First-principles data

| compound | symmetry | case | theory | remark | result | lab value |
|---|---|---|---|---|---|---|
| GaS | R-3m | Al substituting for Ga, 7.14% Al | DSH | - | calculated width of the largest electronic gap close to EF 2.936 eV; calculated occupied-unoccupied gap 2.936 eV | GaS (3-layer polytype, R-3m): band gap 2.55 eV (film, room-temperature photoluminescence) |
| iron platinum | #12 | - | vdW-DF2 | - | average DOS within approximately ±0.2 eV of the Fermi level 0.723 states/eV per atom; mean Fermi velocity ⟨vF⟩ 3.684 10⁵ m/s; spin polarisation of the electronic states near the Fermi level -53.01 %; maximum spin magnetic moment on a single atom 2.841 Bohr magnetons | FePt (P4/mmm): ordered moment 2.8 μB (for Fe, by neutron diffraction, on a bulk sample) |
| Pt2Ir3La | #191 | substitutional barium impurity at the lanthanum site, 1 in 6 | HSE06 | - | average DOS within approximately ±0.4 eV of the Fermi level 0.562 states/eV per atom | - |
| Ru3Ti2Sb2(11-20) slab | #160 | 6.5 Å film | SevenNet-0 (machine-learned potential) | - | E_surf 1.1 J m⁻² | - |
| RhO2 | Pa-3 | (001) surface, 14.4 Å film | r2SCAN | - | average DOS within approximately ±0.2 eV of the Fermi level 0.829 states/eV per atom | - |
| AgAsO3 | #148 | substitutional copper impurity at the silver site, 1 in 8 | SevenNet-0 (machine-learned potential) | - | substitution energy -0.1 eV | - |
| L12 FeNi3 | - | - | r2SCAN | - | magnetic moment 1.3 μB/atom | saturation moment per atom 1.2 μB (Cu3Au type, ordered, approximate) |
| Sn2Cu(111) slab | #225 | 7.4 Å film | HSEsol | - | calculated VBM–CBM gap 0.0 eV | - |
| Bi3AsSe3O4 | Amm2 | - | r2SCAN | - | formation energy per atom -0.8 eV atom⁻¹ | - |
| Ba4N2HBr(11-20) slab | #166 | 8.0 Å film | PBEsol | - | valence band maximum below the vacuum level 2.3 eV | - |
| ScFrSe2(11-20) slab | #194 | 6.0 Å film | vdW-DF2 | doubtful: it includes the strain energy of another functional's geometry | E_surf 0.4 J m⁻² | - |
| V2Nb2CN3(11-20) slab | #156 | 4.3 Å film | HSE06 | doubtful: it includes the strain energy of another functional's geometry | E_surf 2.8 J m⁻² | - |
| Co4Fe | #87 | - | r²SCAN+rVV10 | - | average DOS within approximately ±0.2 eV of the Fermi level 0.737 states/eV per atom; spin polarisation of the electronic states near the Fermi level -63.60 %; maximum spin magnetic moment on a single atom 3.002 Bohr magnetons | - |
| Si2N2O | Cmc21 | Rh substituting for Si, 1 in 12 | PBEsol | - | substitution energy 7.7 eV | - |
| In3Ti5 | #65 | neutral indium interstitial, 32-atom cell | r2SCAN | - | displacement d_max of the most displaced host atom 0.924 Å | - |
| Ta4Al2CN | P-3m1 | neutral O interstitial, 32-atom cell, from the pure elements | PBEsol | - | formation enthalpy -2.4 eV | - |
| Li4SeO5(001) slab | #15 | 3.9 Å film | HSE06 | - | E_vac − E_CBM 1.7 eV | - |
| Ba2MgAs2 | Cmc21 | Cs substituting for Ba (7-fold site), 1 in 12 | r2SCAN | - | cell parameter a 4.571 Å; length of lattice vector b 17.31 Å; cell length c 8.364 Å; doped-site bond distance d_avg, averaged over the 7 nearest neighbours 3.521 Å; ΔV/V (per-atom volumes) 1.000 % | - |
| gold | - | iridium substitutional, 1 in 27 | vdW-DF2 | doubtful: it includes the strain energy of another functional's geometry | substitution energy 1.2 eV | - |
| WTa(110) slab | #227 | 9.1 Å film | v2-sregTM | - | average DOS within approximately ±0.2 eV of the Fermi level 0.844 states/eV per atom | - |
| Al9Fe2Ba | #191 | substitutional platinum impurity at the iron site, 1 in 4 | HSE06 | - | average DOS within approximately ±0.4 eV of the Fermi level 0.319 states/eV per atom | - |
| CuMo(110) slab | #123 | 3.6 Å film | MS1 | - | average DOS within approximately ±0.2 eV of the Fermi level 0.626 states/eV per atom | - |
| YScN2 | C2/m | (010) surface, 9.9 Å film | HSE03 | - | E_vac − E_CBM 2.1 eV | - |
| lithium hexahydridoplatinate(IV) | #225 | (111) surface, 7.6 Å film | HSE06 | - | valence band maximum below the vacuum level 6.9 eV | - |